Simulation summary

With PET-OMAD-S (machine-learned potential), we obtain for the MgCd2Se2Te (11-20) surface (space group P3m1) (film thickness 6.6 Å) a surface energy of 0.35 J/m2.
Calculations on the neutral mercury self-interstitial in MgHg6Te7 (space group Cm) (42 atoms/cell) with DFT (LDA) yield a computed gap between filled and empty levels of 0.000 eV.
With DFT (r2SCAN), we obtain for a platinum dopant on a palladium site (next to 10 Cu and 2 Pd) in Pd5Cu7 (space group C2/m) (with 10% platinum) a lattice constant a of 11.11 Å, a lattice constant b of 3.717 Å, a lattice constant c of 8.407 Å, a mean distance from the doped site to its 12 nearest neighbours of 2.632 Å and a change in volume per atom of 0.196 %.
Calculations on the germanium telluride (001) surface (space group P4/m) (film thickness 9.9 Å) with hybrid DFT (HSE06) yield a computed band gap of 1.23 eV. In experiments on bulk GeTe (distorted rock salt, R3m), the band gap is 0.6 eV.